Calculated properties

Q: What does r2SCAN+rVV10 give for Eu₅Sn₂As₆ [Pbam]?
A: The mean atomic volume is 26.9 Å³ per atom.
In the lab, Eu5Sn2As6 (Pbam) shows a volume of 27.68 Å³/atom (150 K, diffraction).

Task: estimate the r2SCAN+U result for FeSn₂V₃(PO₄)₆ [P1].
Answer: per-atom electron population of the occupied Fe(3d) states 5.6, iron 3d band centre (filled states only, valence band top at zero) -7.12 eV, per-atom electron population of the occupied Sn(5s) states 1.8, tin 5s band centre (filled states only, valence band top at zero) -4.12 eV, per-atom electron population of the occupied Sn(5p) states 0.9 and tin 5p band centre (filled states only, valence band top at zero) -4.27 eV

Task: estimate the r2SCAN+rVV10 result for C₆H₂CaO₄S [Pbcm].
Answer: conduction-band effective mass 3.60 m0

Q: What does DFT-r2SCAN give for Al2O3 [P21/c]?
A: The mean atomic volume is 9.5 Å³ per atom.
Experiment gives Al2O3 (R-3c) a volume of 8.50 Å³/atom (diffraction).

Q: What does DFT-r2SCAN give for BaCu₇Zn₅ [Imm2]?
A: The per-atom electron population of the occupied Ba(5p) states is 6.0, the Ba 5p-band center vs. E_F (occupied states) is -13.25 eV, the per-atom electron population of the occupied Cu(3d) states is 9.8, the Cu 3d-band center vs. E_F (occupied states) is -3.02 eV, the per-atom electron population of the occupied Zn(3d) states is 10 and the Zn 3d-band center vs. E_F (occupied states) is -7.64 eV.

Q: What does DFT-r2SCAN give for Sc₄Pt₂Ga₅ [P2/m]?
A: The real part of the dielectric constant at a wavelength of 633 nm is -6.8 and the imaginary relative permittivity (2nk) at 633 nm is 16.

Q: What does DFT-r2SCAN give for BaLaAu₂Zn₂ [P3̄m1]?
A: The G-modulus is 16.7 GPa, the modulus of elasticity is 45.5 GPa, the Poisson ratio is 0.37, the density is 8.63 g/cm^3, the bulk modulus −V(∂P/∂V) is 54.0 GPa and the universal anisotropic index is 0.34.

Task: estimate the r2SCAN+SOC result for C₅H₅BClNO₂ [P2₁/c].
Answer: valence-band spin-splitting energy 0.00 meV, spin-splitting parameter α of the valence band 0.00 eV Å, spin splitting of the conduction band 0.00 meV and conduction band spin splitting parameter α_c 0.00 eV Å

Task: estimate the DFT-r2SCAN result for Pd₂Pt₁₂B₅ [C2/m].
Answer: theoretical bandgap 0.00 eV

Task: estimate the r2SCAN+rVV10 result for ZrTe₂S₆ [C2/m].
Answer: effective hole mass for density of states calculations 1.0 m0, effective density of states in the valence band at 300 K 2.6e+19 cm⁻³ and energy separation between the two highest valence bands 0.35 eV

Task: estimate the r2SCAN+rVV10 shifted to the HSE06 gap result for (C₈H₁₂N₂)(C₂H₂O₄) [P1̄].
Answer: refractive index at 589 nm in a direction 18° from the a axis 1.57, principal refractive index at 589 nm (axis inclined 39° to c) 1.75 and index of refraction at 37° to the b-axis for a wavelength of 589 nm 1.86

Q: What does DFT-r2SCAN give for CsNpVO₆ [Imma]?
A: The mean atomic volume is 15.8 Å³ per atom.

Q: What does DFT-r2SCAN give for MgPdAu2 [I-4m2]?
A: The 4d-projected local density of states at the Fermi level per eV per palladium atom is 0.15 and the 5d-projected local density of states at the Fermi level per eV per gold atom is 0.052.

Task: estimate the r2SCAN+rVV10 result for KAgSeCl6 [P312].
Answer: electron effective mass in the ab plane 3.6 m0 and electron effective mass along c 1.7 m0

Q: What does DFT-r2SCAN give for K₃Na₂InO₄ [P2₁/c]?
A: The DOS effective mass m_d* of the conduction band is 0.41 m0, the effective density of states for electrons at T = 300 K is 6.6e+18 cm⁻³, the splitting between the lowest and second-lowest conduction bands is 1.58 eV, the effective mass of a hole (m*_h) is 17 m0, the effective hole mass for density of states calculations is 11 m0 and the effective density of states in the valence band at 300 K is 9.1e+20 cm⁻³.

Task: estimate the DFT-r2SCAN result for Ba₂Ag₃P₄ [Ibam].
Answer: plasma energy 2.97 eV, Fermi-surface rms average of v_F 5.64 ×10⁵ m/s, ρλ 32.8 ×10⁻¹⁶ Ω m², minimum unscreened plasma frequency 2.61 eV, ω_p,max 3.38 eV and ρλ product along the best axis 28.4 ×10⁻¹⁶ Ω m²